Formula  Space group  System  Theory  Remark  Result  experiment
tetragonal cerium dioxide  P4₂/mnm  -  GGA-PBE  -  lattice parameter along the a axis 5.152 Å; unit-cell edge length c 3.625 Å; mass per unit volume 5.941 g/cc; mean nearest-neighbor separation 2.268 Å  CeO2 (Fm-3m): density 7.3 g/cm³ (approximate)
orthorhombic ordered In₀.₈Ga₀.₂P  Imm2  -  GGA-PBEsol  -  lattice parameter along the a axis 4.091 Å; lattice parameter b 20.48 Å; unit-cell edge length c 5.790 Å; mass per unit volume 4.682 g/cc; mean nearest-neighbor separation 2.470 Å; shortest bond length from In to its first coordination sphere 2.528 Å  -
triclinic Fe₂SrP₄O₁₄  P-1  ferromagnetic (001) planes stacked antiferromagnetically  GGA-PBEsol  -  lattice parameter along the a axis 4.817 Å; lattice parameter b 7.138 Å; unit-cell edge length c 7.854 Å; mass per unit volume 3.526 g/cc; mean nearest-neighbor separation 1.617 Å  Fe2SrP4O14 (P-1): a = 4.795, b = 7.108, c = 7.83 Å (diffraction, on the paper's own axes)
GeSb₂STe₃  -  two-dimensional (2D) nanosheet  LDA  -  lattice parameter along the a axis 4.069 Å; mean nearest-neighbor separation 2.853 Å; thickness between the outermost atoms 10.35 Å  -
α′-InAg₃  -  -  GGA-PBE  -  lattice parameter along the a axis 4.236 Å; mass per unit volume 9.576 g/cc; mean nearest-neighbor separation 2.995 Å  a = 4.144 Å (diffraction)
tetragonal CdBaSb₂  I4/mmm  -  GGA-PBEsol  -  lattice parameter along the a axis 4.526 Å; unit-cell edge length c 23.96 Å; mass per unit volume 6.677 g/cc; mean nearest-neighbor separation 3.138 Å; shortest bond length from Ba to its first coordination sphere 3.502 Å; distance from barium to the furthest atom in its first coordination sphere 3.980 Å  a = 4.558, c = 24.16 Å (SrZnBi2 type, single crystal, X-ray diffraction), density 6.56 g/cm³ (SrZnBi2 type, single crystal, X-ray density, X-ray diffraction)
rhombohedral Ag₄NaSb₂  R-3m  [1-100] axis strained uniaxially by +3%  GGA-PBEsol  -  lattice parameter along the a axis 4.718 Å; unit-cell edge length c 24.60 Å; mass per unit volume 7.545 g/cc; mean nearest-neighbor separation 2.861 Å; shortest bond length from Ag to its first coordination sphere 2.773 Å; distance from silver to the furthest atom in its first coordination sphere 3.616 Å  -
rhombohedral Co₃TaLi₄O₈  R-3m  [0001] axis strained uniaxially by -4.5%  GGA-PBEsol  -  lattice parameter along the a axis 5.880 Å; unit-cell edge length c 14.01 Å; mass per unit volume 6.096 g/cc; mean nearest-neighbor separation 2.012 Å; shortest bond length from Li to its first coordination sphere 2.038 Å; distance from lithium to the furthest atom in its first coordination sphere 2.133 Å  -
orthorhombic WTiO₅  Pmn2₁  at a pressure of 10 GPa  r²SCAN  -  lattice parameter along the a axis 3.728 Å; lattice parameter b 3.801 Å; unit-cell edge length c 12.28 Å; mass per unit volume 5.949 g/cc; mean nearest-neighbor separation 1.788 Å; shortest bond length from Ti to its first coordination sphere 1.696 Å  -
Gd3Au6Ga2  Im-3m  -  PBE+U  -  lattice parameter along the a axis 9.884 Å  -
tetragonal WO3  P4/ncc  -  GGA-PBEsol  -  lattice parameter along the a axis 5.249 Å; unit-cell edge length c 7.870 Å; mass per unit volume 7.101 g/cc; mean nearest-neighbor separation 1.826 Å  a = 5.288, c = 7.863 Å (diffraction); WO3 (P21/c): density 7.1369 g/cm³ (specific gravity)
rhombohedral MoNb₄N₅  R-3m  at a pressure of 20 GPa  GGA-PBEsol  -  lattice parameter along the a axis 3.043 Å; unit-cell edge length c 36.81 Å; mass per unit volume 9.069 g/cc; mean nearest-neighbor separation 2.138 Å; shortest bond length from N to its first coordination sphere 2.124 Å; distance from nitrogen to the furthest atom in its first coordination sphere 2.160 Å  -
alpha-MnTe  P63/mmc  -  GGA-PBE  -  lattice parameter along the a axis 4.100 Å; unit-cell edge length c 6.446 Å; mass per unit volume 6.462 g/cc; mean nearest-neighbor separation 2.863 Å; shortest bond length from Mn to its first coordination sphere 2.863 Å; distance from manganese to the furthest atom in its first coordination sphere 3.223 Å  a = 4.143 Å (α, NiAs type, 293 K), density 6 g/cm³ (hexagonal, 298 K)
orthorhombic ordered WSe₁.₅Te₀.₅  Imm2  (010) biaxial strain, ε = -1%  PBE+D3(BJ)  -  lattice parameter along the a axis 3.302 Å; lattice parameter b 26.34 Å; unit-cell edge length c 5.710 Å; mass per unit volume 9.794 g/cc; mean nearest-neighbor separation 2.562 Å; shortest bond length from Se to its first coordination sphere 2.526 Å  -
trigonal VCuS₂  P-3m1  -  GGA-PBE  not the ground state  lattice parameter along the a axis 3.508 Å; unit-cell edge length c 5.701 Å; mass per unit volume 4.880 g/cc; mean nearest-neighbor separation 2.464 Å  -
monoclinic ordered AlAs₀.₇₅Sb₀.₂₅  Cm  (010) biaxial strain, ε = +3%  GGA-PBEsol  -  lattice parameter along the a axis 14.01 Å; lattice parameter b 4.035 Å; unit-cell edge length c 7.321 Å; mass per unit volume 3.703 g/cc; mean nearest-neighbor separation 2.517 Å; shortest bond length from As to its first coordination sphere 2.487 Å  -
WZ indium(III) phosphide  -  (0001) biaxial strain, ε = +2%  GGA-PBEsol  -  lattice parameter along the a axis 4.225 Å; unit-cell edge length c 6.725 Å; mass per unit volume 4.657 g/cc; mean nearest-neighbor separation 2.554 Å; shortest bond length from In to its first coordination sphere 2.554 Å; distance from indium to the furthest atom in its first coordination sphere 2.570 Å  InP (P63mc): a = 4.142, c = 6.801 Å (nanostructure, X-ray diffraction); unstrained InP (F-43m): density 4.78 g/cm³ (single crystal, 298 K)
monoclinic zinc pyroarsenate  C2/m  -  r²SCAN  -  lattice parameter along the a axis 6.651 Å; lattice parameter b 8.482 Å; unit-cell edge length c 4.807 Å; mass per unit volume 4.963 g/cc; mean nearest-neighbor separation 1.750 Å; conventional unit cell angle β 104.3 °  -
alpha-copper indium diselenide  -  -  GGA-PBE  -  lattice parameter along the a axis 5.872 Å; unit-cell edge length c 11.82 Å; mass per unit volume 5.481 g/cc; mean nearest-neighbor separation 2.500 Å; shortest bond length from Se to its first coordination sphere 2.447 Å; distance from selenium to the furthest atom in its first coordination sphere 2.658 Å  a = 5.789, c = 11.612 Å (chalcopyrite, 298 K), density 5.77 g/cm³ (chalcopyrite)
hexagonal GaTi₂  P6₃/mmc  at a pressure of 2.5 GPa  LDA  -  lattice parameter along the a axis 4.407 Å; unit-cell edge length c 5.274 Å; mass per unit volume 6.194 g/cc; mean nearest-neighbor separation 2.575 Å; shortest bond length from Ga to its first coordination sphere 2.544 Å; distance from gallium to the furthest atom in its first coordination sphere 2.866 Å  GaTi2 (B8_2 (Ni2In type), P63/mmc) at ambient pressure: a = 4.514 Å
AlZr₂N MAX phase  -  (0001) biaxial strain, ε = +1%  GGA-PBE  -  lattice parameter along the a axis 3.286 Å; unit-cell edge length c 14.31 Å; mass per unit volume 5.545 g/cc; mean nearest-neighbor separation 2.458 Å; shortest bond length from N to its first coordination sphere 2.280 Å; distance from nitrogen to the furthest atom in its first coordination sphere 2.280 Å  -
rhombohedral ordered Ta₀.₅Nb₀.₅Si  R-3m  at a pressure of 20 GPa  GGA-PBEsol  -  lattice parameter along the a axis 3.490 Å; unit-cell edge length c 17.09 Å; mass per unit volume 9.120 g/cc; mean nearest-neighbor separation 2.466 Å; shortest bond length from Si to its first coordination sphere 2.465 Å; distance from silicon to the furthest atom in its first coordination sphere 2.470 Å  -
quartz-type gallium orthophosphate  -  [11-20] axis strained uniaxially by -0.5%  GGA-PBE  -  lattice parameter along the a axis 5.008 Å; unit-cell edge length c 11.27 Å; mass per unit volume 3.363 g/cc; mean nearest-neighbor separation 1.596 Å; shortest bond length from O to its first coordination sphere 1.546 Å; distance from oxygen to the furthest atom in its first coordination sphere 1.547 Å  unstrained GaPO4 (trigonal, P3121): a = 4.87, c = 11.05 Å, density 3.567 g/cm³
2H-zinc sulphide  -  -  r²SCAN  -  lattice parameter along the a axis 3.805 Å; unit-cell edge length c 6.244 Å; mass per unit volume 4.135 g/cc; mean nearest-neighbor separation 2.333 Å  a = 3.82, c = 6.26 Å (wurtzite 2H, synthetic), density 4.09 g/cm³ (wurtzite 2H, X-ray density)
tetragonal CuAuTi₂Si₄  P-4m2  at a pressure of 15 GPa  GGA-PBEsol  -  lattice parameter along the a axis 3.533 Å; unit-cell edge length c 8.332 Å; mass per unit volume 7.481 g/cc; mean nearest-neighbor separation 2.513 Å; shortest bond length from Cu to its first coordination sphere 2.498 Å; distance from copper to the furthest atom in its first coordination sphere 2.508 Å  -
smithsonite (ZnCO3)  R-3c  +1.5% uniaxial strain along [1-100]  GGA-PBEsol  -  lattice parameter along the a axis 4.703 Å; unit-cell edge length c 14.80 Å; mass per unit volume 4.452 g/cc; mean nearest-neighbor separation 1.451 Å; shortest bond length from Zn to its first coordination sphere 2.091 Å; distance from zinc to the furthest atom in its first coordination sphere 2.125 Å  unstrained ZnCO3 (smithsonite, R-3c): a = 4.656, c = 15.027 Å; unstrained ZnCO3 (trigonal, R-3c): density 4.44 g/cm³ (298 K)
w-boron nitride  -  at a pressure of 2 GPa  GGA-PBE  -  lattice parameter along the a axis 2.548 Å; unit-cell edge length c 4.214 Å; mass per unit volume 3.479 g/cc; mean nearest-neighbor separation 1.563 Å; shortest bond length from N to its first coordination sphere 1.563 Å; distance from nitrogen to the furthest atom in its first coordination sphere 1.578 Å  BN (wurtzite (B4), P63mc) at ambient pressure: a = 2.55, c = 4.215 Å (X-ray powder diffraction); BN (wurtzite, P63mc) at ambient pressure: density 3.48 g/cm³ (300 K)
orthorhombic NiMnSiO₄  Pnma  -  PBE+U  -  lattice parameter along the a axis 10.32 Å; lattice parameter b 6.133 Å; unit-cell edge length c 4.922 Å  -
orthorhombic Ti₂ZrPb₃O₉  Cmmm  -  r²SCAN  -  lattice parameter along the a axis 5.680 Å; lattice parameter b 17.02 Å; unit-cell edge length c 4.037 Å; mass per unit volume 8.106 g/cc; mean nearest-neighbor separation 2.095 Å  -
orthorhombic Sn₂Zn₂Ti₂Zr  Fmmm  -  GGA-PBE  -  lattice parameter along the a axis 5.597 Å; lattice parameter b 9.584 Å; unit-cell edge length c 9.779 Å; mass per unit volume 7.029 g/cc; mean nearest-neighbor separation 2.756 Å; shortest bond length from Ti to its first coordination sphere 2.793 Å  -
TiAl2  Cmmm  -1.2% uniaxial strain along [100]  GGA-PBE  -  lattice parameter along the a axis 3.887 Å; lattice parameter b 12.18 Å; unit-cell edge length c 4.022 Å; mass per unit volume 3.552 g/cc; mean nearest-neighbor separation 2.724 Å; shortest bond length from Ti to its first coordination sphere 2.721 Å  TiAl2 (Cmmm): a = 3.959, b = 12.094, c = 4.032 Å (diffraction, on the paper's own axes); unstrained TiAl2 (I41/amd): density 3.512 g/cm³ (X-ray density)
AuTe2I  Pmma  -  GGA-PBEsol  -  lattice parameter along the a axis 12.39 Å; lattice parameter b 4.080 Å; unit-cell edge length c 4.730 Å; mass per unit volume 8.043 g/cc; mean nearest-neighbor separation 2.851 Å; shortest bond length from I to its first coordination sphere 3.302 Å  a = 12.579, b = 4.056, c = 4.741 Å (diffraction, on the paper's own axes)